First-principles data

compound  symmetry  case  functional  remark  result  lab value
GaAlN2  P3m1  (11-20) surface, 9.4 Å film  DFT (PBE)  -  ionization energy 5.8 eV  -
(1 0 0) ZrTiGe2Si2 surface  C2  6.6-Å-thick slab  DFT (PBE)  -  calculated E_gap 0.0 eV  -
HfS2  -  Br substituting for S in a sheet, 1 in 24  DFT (PBE)  doubtful  work function Φ 5.1 eV  -
beta-Ge3N4  P63/m  -  PET-OMat-S+D3(BJ) (machine-learned potential)  -  volume per atom 12 A^3/atom  -
GaAlS3  Cm  -  DFT (PBEsol)  -  cell length a 15.29 Å; cell length b 3.623 Å; lattice parameter c 7.001 Å; density 3.390 g/cc; nearest-neighbor distance averaged over all atoms 2.304 Å; lattice angle β of the conventional cell 103.0 degrees  -
YN  P63/mmc  Si substituting for N, 1 in 24  AM05  doubtful: it includes the strain energy of another functional's geometry  energy of substitution 6.0 eV  -
InGaSeTe  P-6m2  point defect V_Se×, supercell size: 32 atoms, reference: pure elements  PET-OMAD-S (machine-learned potential)  doubtful: it includes the strain energy of another functional's geometry  defect formation enthalpy ΔHf 2.0 eV  -
β-K2SO4-type Ba2SiO4  -  point defect La_Ba (20-fold site), sublattice concentration 1/8  HSE06@PBE  -  calculated maximum gap around the Fermi energy 5.463 eV; calculated occupied-unoccupied gap 1.197 eV; M_tot per cell 1 Bohr magnetons; highest spin moment of any atom 0.231 Bohr magnetons  -
CaCl2  R-3m  point defect Br_Cl, sublattice concentration 1/32  DFT-LDA  doubtful: it includes the strain energy of another functional's geometry  energy of substitution 0.4 eV  -
Ta2ZnSi  Pmmm  -  DFT (PBEsol)  -  cell length a 2.804 Å; cell length b 3.891 Å; lattice parameter c 5.627 Å; density 12.32 g/cc; nearest-neighbor distance averaged over all atoms 2.773 Å; average distance between Ta and its 12 nearest neighbours 2.790 Å  -
NaAgTiWO6  R3  -  DFT (PBE)  -  volume per atom 12 A^3/atom  -
ordered W0.5Mo0.5S2  Cm  2D sheet, number of layers: 1  DFT-LDA  -  ionization energy 6.1 eV  -
(1 0 0) Li2ScInO4 surface  I-4m2  6.4-Å-thick slab  DFT (r2SCAN)  -  E_surf 1.0 J/m²  -
(1 0 0) TaW surface  C2/m  16.0-Å-thick slab  DFT (r2SCAN)  -  work function Φ 4.0 eV  -
(1 1 1) L12 Au3Cu surface  -  11.5-Å-thick slab  r2SCAN+D4  -  work function Φ 5.1 eV  -
(1 1 0) GaP surface  -  9.6-Å-thick slab  WC  -  ionization energy 5.3 eV  ionisation energy = 6.01 eV ((110) face)
TiTaGeSi3  C2  -  PET-OMAD-S (machine-learned potential)  -  volume per atom 14 A^3/atom  -
Ti4Mo2AlSn  R-3m  point defect Al_Sn×, supercell size: 32 atoms, reference: pure elements  WC  doubtful: it includes the strain energy of another functional's geometry  defect formation enthalpy ΔHf 0.0 eV  -
ordered AlP0.5As0.5  R3m  biaxially strained by -1% in the (0001) plane ({111} in cubic notation)  hybrid DFT (HSE06)  -  calculated maximum gap around the Fermi energy 1.952 eV; calculated occupied-unoccupied gap 1.952 eV  -
(1 1 0) 3C-SiC surface  F-43m  20.0 Å film with H-terminated surfaces  AM05  -  conduction band minimum below the vacuum level 3.5 eV  -
ScAl2N3  P-3m1  point defect C_N (next to 1 Al and 4 Sc), sublattice concentration 1/18  PW91  -  calculated maximum gap around the Fermi energy 1.926 eV; calculated occupied-unoccupied gap 0.000 eV  -
HfW2TiO8  Cmmm  -  revPBE  -  electronic density of states near the Fermi level (within about 0.4 eV) 0.410 states/eV per atom  -
SnTe2  I41/amd  -  DFT-LDA  -  electronic density of states near the Fermi level (within about 0.4 eV) 0.595 states/eV per atom  -
WMoIn2As2  C2/m  -  DFT (PBEsol)  -  ΔEf 0.2 eV atom⁻¹  -
AlH3  Pnnm  (010) surface, 7.3 Å film  PBEsol+D3(BJ)  doubtful: the cells may differ in a second way, such as a distortion that only some of them made, so their differences needn't come from the stated change  ionization energy 6.9 eV  -
SnSiO4  Cmmm  Sb substituting for Sn, 1 in 4  DFT-LDA  doubtful  energy of substitution 2.4 eV  -
AlGa3As3Sb  Pmm2  -  DFT-LDA  doubtful: it includes the strain energy of another functional's geometry  ΔEf -0.3 eV atom⁻¹  -
Sc3AlGaN5  Cmcm  -  DFT-LDA  doubtful: it includes the strain energy of another functional's geometry  formation energy referenced to the I4/mmm phases of Sc3Ga2N5 and Sc3Al2N5 -0.697 meV per atom  -
Pt2CuAl  Pmmm  point defect V_Al×, +1% equibiaxial strain parallel to (100) ({110} of the underlying tetragonal lattice), 32-atom simulation cell, pure elements as reservoirs  PET-OMat-S (machine-learned potential)  -  defect formation enthalpy ΔHf 3.0 eV  -
AuCu3Sn4  Cmce  -  LAK  doubtful  electronic density of states near the Fermi level (within about 0.4 eV) 0.287 states/eV per atom  -
Ta2VW3  Cmmm  (010) surface, 6.8 Å film  DFT (PBE)  doubtful: it includes the strain energy of another functional's geometry  E_surf 2.9 J/m²  -
CrWB2  Amm2  -  DFT-LDA  -  ΔEf -0.5 eV atom⁻¹  -